HSE06 gives Tl2SeCl4Br2 (I4/mmm) (biaxially strained by +1.5% in the (001) plane) a calculated smallest direct gap of 3.223 eV, a reciprocal of the direction-averaged inverse hole effective mass of 1.645 m_e, an elastic strain energy of 0.624 meV/atom and an average in-plane normal stress (+ tensile, − compressive) of 0.280 GPa.
HSE06 predicts that In3GaAl3P7 (R3m) (+2% biaxial strain in the (0001) plane, other dimensions held) has a calculated smallest direct gap of 1.825 eV, an elastic strain energy of 10.24 meV/atom and an average in-plane normal stress (+ tensile, − compressive) of 3.575 GPa.
PBEsol predicts that KYHfTiO6 (F-43m) (at 4 GPa) has a calculated smallest direct gap of 2.290 eV.
PBEsol gives Al4Ga3P6As (R3m) (biaxially strained by +3.6% in the (0001) plane) a calculated smallest direct gap of 1.045 eV.
rVV10 predicts that C10H6Se2 (P-1) (in the C10H6S2 lattice) has a calculated smallest direct gap of 2.139 eV.
WC gives LaTaN2O (Fmmm) (started as C2/m) a calculated smallest direct gap of 0.768 eV. Measurements on LaTaN2O (alloy, Imma) find a band gap of 2.0 eV (optical measurement).
PBE0 predicts that InSc6AlN8 (C2/m) has a calculated smallest direct gap of 2.369 eV.
PBEsol predicts that BaAl2Zr2O8 (P-3) has a calculated smallest direct gap of 4.507 eV.
HSE06+D3 predicts that Se2S (P21) (at 4 GPa) has a calculated smallest direct gap of 2.099 eV and a reciprocal of the direction-averaged inverse hole effective mass of 0.848 m_e.
r2SCAN gives SbSnPS6 (R3) a calculated smallest direct gap of 0.772 eV.
HSE06+D3(BJ) gives B5H9 (I4mm) a calculated smallest direct gap of 6.924 eV and a median energy of optical transitions of 10.72 eV.
DD-r2SCANH predicts that CS2 (P42/mnm) has a calculated smallest direct gap of 5.702 eV.
HSE06 gives BiAlMg2O6 (R3) (biaxially strained by -0.8% in the (0001) plane) a calculated smallest direct gap of 3.387 eV, an elastic strain energy of 1.850 meV/atom and an average in-plane normal stress (+ tensile, − compressive) of -3.171 GPa.
GW (G0W0@r2SCAN) gives Al2Se3 (aluminium selenide) (I41md) a calculated smallest direct gap of 4.163 eV. When Al2Se3 (wurtzite, P63mc) is measured, the band gap is 3.1 eV (298 K).
DSH gives ZrO2 (zirconium dioxide) (P42/nmc) a calculated smallest direct gap of 6.655 eV. In the lab, ZrO2 (tetragonal, P42/nmc) shows a smallest direct gap of 5.87 eV (film, nanostructure, 5 nm layers in Al2O3 nanolaminate, Al2O3 absorption subtracted, optical transmission and reflection).
B3LYP predicts that Zn3Cd2S3Te2 (R3m) has a calculated smallest direct gap of 1.538 eV.